At the SevenNet-0 (machine-learned potential) level, NaScBi2O6 (space group R3) shows an enthalpy of formation of -1.79 eV per atom.

At the r²SCAN level, Gd substituting for Ti in C54 TiSi2 (space group Fddd) (1 in 12) shows a ΔE_sub of 2.63 eV.

According to r²SCAN, ordered Ni3Si3.5Ge0.5 (space group Pm) has a crystallographic density Dx of 5.686 g/cm^3, a mean NN distance of 2.312 angstrom, a length of lattice vector a of 6.268 angstrom, a cell parameter along the b axis of 3.640 angstrom, a lattice parameter c of 8.228 angstrom and an interaxial angle β in the conventional cell of 104.8 degrees.

According to HSE06, Ti2Mn2Co2SnGe (space group P-4m2) has a ΔH_mix relative to TiMnCoGe (F-43m) and TiMnCoSn (F-43m) of 21.04 meV/atom.

According to r²SCAN, a (11-20)-oriented VNiGa surface (space group P-6m2) (slab thickness = 8.1 Å) has a mean NN distance of 2.426 angstrom, a film thickness t from the outermost nuclear positions of 6.556 angstrom and a shortest interatomic distance of 2.297 angstrom.

According to HSE06, Mg substituting for Ag in Ag2CdGeSe2Te2 (space group C2) (1 in 8) has a calculated largest energy gap near the Fermi level of 0.574 eV and a calculated energy gap between occupied and unoccupied states of 0.000 eV.

According to DD-r²SCANH, a silicon-on-tin substitution in SnGeS2Se2 (space group P21/m) (1 out of 4) has a calculated largest energy gap near the Fermi level of 0.882 eV and a calculated energy gap between occupied and unoccupied states of 0.882 eV.

According to r²SCAN, Cl substituting for O (next to 1 Ir and 1 W) in NbWIrO9 (space group P3) (1 in 27) has a ΔE_sub of 0.29 eV.

According to r²SCAN, a bromine-on-oxygen substitution (site 1 of 2) in Rh2O3(II)-type alumina (1 out of 24) has a calculated largest energy gap near the Fermi level of 3.568 eV and a calculated energy gap between occupied and unoccupied states of 0.494 eV. In experiments on undoped Al2O3 (phase not stated), the band gap is 8.9 eV.

According to PBEsol, a tin-on-germanium substitution in Mn3GeC (space group Pm-3m) (1 out of 7) has a D(E) averaged from about 0.4 eV below to about 0.4 eV above EF of 0.755 states/eV per atom, a spin polarisation of the electronic states near the Fermi level of -27.36 %, a net μ_spin per cell of 19.73 μB and a largest local magnetic moment (spin contribution) of 0.917 μB.

According to PET-OMAD-S (machine-learned potential), MoPt2SiGe2 (space group Pmc21) has a VRH shear modulus G of 80.80 GPa, a Hill Young's modulus EH of 211.2 GPa, a Poisson's ratio from the Hill-averaged bulk and shear moduli of 0.307, a longitudinal acoustic velocity (polycrystalline average) of 4.933 km/s, a polycrystalline shear wave velocity of 2.604 km/s and a Debye temperature (elastic) of 349.0 K.

According to r²SCAN, MgCdZn2O4 (space group I-42m) has a length of lattice vector a of 4.726 angstrom and a lattice parameter c of 9.201 angstrom.

At the r²SCAN+rVV10 level, Ga2V2O7 (space group C2/m) shows a calculated bandgap energy of 0.33 eV.

At the HISS level, a neutral germanium-site vacancy (4-fold site) in Sr2Mg4InGe3 (space group P-4m2) (30 atoms per supercell) shows a D(E) averaged from about 0.4 eV below to about 0.4 eV above EF of 0.211 states/eV per atom.

According to PBEsol, MgRu4FeGa2 (space group P4/mmm) (remark: not the ground state) has a D(E) averaged from about 0.4 eV below to about 0.4 eV above EF of 0.831 states/eV per atom, a spin polarisation of the electronic states near the Fermi level of 7.96 % and a largest local magnetic moment (spin contribution) of 2.345 μB.

According to r²SCAN, ZnSnO3 (zinc metastannate) (space group Pnma) has an enthalpy of formation of -1.73 eV per atom.

At the PBEsol level, a mercury-on-copper substitution in alpha-copper indium diselenide (1 out of 8) shows a ΔE_sub of 0.84 eV.

At the rVV10 level, a neutral S vacancy (site 4 of 4) in TiSnS4 (space group P-3m1) (36-atom cell) (remark: doubtful: the moment doesn't fit the electron count, so bands are partly filled on this k-mesh) shows a net μ_spin per cell of 1.656 μB and a largest local magnetic moment (spin contribution) of 0.466 μB.

At the HSE06 level, a silver-on-zinc substitution (site 2 of 2) in ordered Mg0.2Zn0.8O (space group Immm) (1 out of 20) shows a calculated largest energy gap near the Fermi level of 1.654 eV, a calculated energy gap between occupied and unoccupied states of 1.654 eV, a net μ_spin per cell of 1 μB and a largest local magnetic moment (spin contribution) of 0.495 μB. In experiments on Mg0.2Zn0.8O (wurtzite, P63mc), the band gap is 3.58 eV (film, 300 K, UV-Vis transmittance and reflectance).

At the r²SCAN+rVV10 level, Pt2NiCu9 (space group P-3m1) shows a D(E) averaged from about 0.4 eV below to about 0.4 eV above EF of 0.547 states/eV per atom.

According to HSE06, Rh substituting for Pt in orthorhombic PtSi (space group Pnma) (25% Rh) has a D(E) averaged from about 0.4 eV below to about 0.4 eV above EF of 0.181 states/eV per atom.

According to HSE06, a (11-20)-oriented Cd3Hg2S2Te3 surface (space group R3m) (slab thickness = 8.8 Å) has a calculated Eg (direct) of 1.821 eV.

According to r²SCAN, a chlorine-on-sulfur substitution (site 3 of 6) in MgCd2Zn3S6 (space group P3m1) (1 out of 24) has a ΔE_sub of 1.05 eV.

At the optB86b-vdW level, Zn substituting for Pt (next to 8 Pt and 4 Rh) in Rh3Pt5 (space group I4/mmm) (20% Zn) shows a D(E) averaged from about 0.4 eV below to about 0.4 eV above EF of 1.093 states/eV per atom.

At the rev-vdW-DF2 level, a (100)-oriented Pd8Cu2In surface (space group C2/m) (slab thickness = 13.2 Å) (remark: doubtful) shows a D(E) averaged from about 0.2 eV below to about 0.2 eV above EF of 0.968 states/eV per atom.

At the N12 level, an aluminum-on-boron substitution in TiB (titanium monoboride) (space group Pnma) (1 out of 16) shows a D(E) averaged from about 0.4 eV below to about 0.4 eV above EF of 0.577 states/eV per atom.

According to r²SCAN+SOC, a (100)-oriented Ta8Sn surface (space group I4/mmm) (slab thickness = 19.6 Å) (remark: doubtful: it includes the strain energy of another functional's geometry) has a surface formation energy of 3.11 J/m2.

At the r²SCAN+D3(BJ) level, the (010) surface of Rh3GeBi2 (space group Cmc21) (10.1 Å film) (remark: doubtful: the cell, or its vacuum, may be too small for this result) shows a surface formation energy of 1.28 J/m2.

According to RPA@r²SCAN, Sb2TeSeBr2 (space group Pm) has a ΔH_mix relative to SbTeBr (P3m1) and SbSeBr (P3m1) of -1.043 meV/atom.

According to HSE06, the (11-20) surface of GdAl2Si2 (space group P-3m1) (4.2 Å film) has a D(E) averaged from about 0.2 eV below to about 0.2 eV above EF of 0.309 states/eV per atom, a spin polarisation of the electronic states near the Fermi level of 7.37 % and a largest local magnetic moment (spin contribution) of 7.130 μB.

According to PBEsol, the (100) surface of PbO2 (lead dioxide) (space group Pnma) (slab thickness = 16.3 Å) has a calculated bandgap energy of 0.00 eV. When bulk PbO2 (β, P42/mnm) is measured, the optical gap is 1.7 eV.

According to rev-vdW-DF2, an antimony-on-arsenic substitution in Ca2ZnNAs (space group P4/mmm) (1 out of 6) has a D(E) averaged from about 0.4 eV below to about 0.4 eV above EF of 0.118 states/eV per atom.